formula, space group, expt., theory, remark, formation enthalpy [eV/atom]
C15 Pt₂Nd, -, "formation enthalpy -293.8 kJ/mol (powder, direct synthesis calorimetry)", LDA, -, -1.06
full-Heusler SnVNi₂, -, -, "MACE-MPA-0 (a learned potential that was trained on PBE), at its own relaxed structure and not DFT's", in space group I4/mmm, -0.11
KYbW2O8, C2/c, -, vdW-DF-cx, -, -2.51
Th3P4-type Nd₃Te₄, -, -, rev-vdW-DF2, -, -1.47
PbBiO2Cl, Cmcm, -, SCAN, -, -1.31
M-fergusonite NbSmO₄, -, -, HSE06, -, -3.27
Cr3Ir, Pm-3n, -, B3LYP, -, 0.01
GaTlTe₂, No. 140, -, r2SCAN, -, -0.46